ferberite (ferrous tungstate) (space group P2/c, No. 13) was studied in B3LYP, where its lattice parameter a equals 4.787 Å, its cell length b equals 5.784 Å, its lattice constant c equals 5.028 Å and its lattice parameter β equals 89.73 deg. As measured, FeWO4 (P2/c) has a = 4.725, b = 5.696, c = 4.95 Å (neutron powder diffraction, on the paper's own axes).
Within r2SCAN+D4, KEuPSe$_{4}$ (space group P2$_{1}$/m, No. 11) is found to have a lattice parameter a of 6.834 Å, a cell length b of 6.925 Å, a lattice constant c of 8.956 Å and a lattice parameter β of 107.60 deg. As measured, it has a = 6.847, b = 6.952, c = 9.044 Å (crystal structure refinement, on the paper's own axes).
Within HSE06, lithium strontium hexafluoroaluminate (space group P-31c, No. 163) is found to have a lattice parameter a of 5.095 Å and a lattice constant c of 10.290 Å. When it is measured, a = 5.084, c = 10.21 Å (LiCaAlF6 type).
Within optB86b-vdW, body-centered cubic elemental rubidium is found to have a lattice parameter a of 5.534 Å. As measured, it has a = 5.63 Å (bcc).